Simulation summary

cubic Ba2MnTeO6 (Fm-3m) (+1.5% biaxial strain in the (001) plane) was studied in HSE06 (remark: not the ground state), where its largest local spin magnetic moment μ_spin equals 4.402 Bohr magnetons, its strain-induced change in total energy equals 3.510 meV per atom and its mean in-plane normal stress in the tension-positive convention equals 2.606 GPa. In experiments on unstrained Ba2MnTeO6 (Fm-3m), the ordered moment is 4.34 μB (for Mn, 2.1 K, neutron powder diffraction).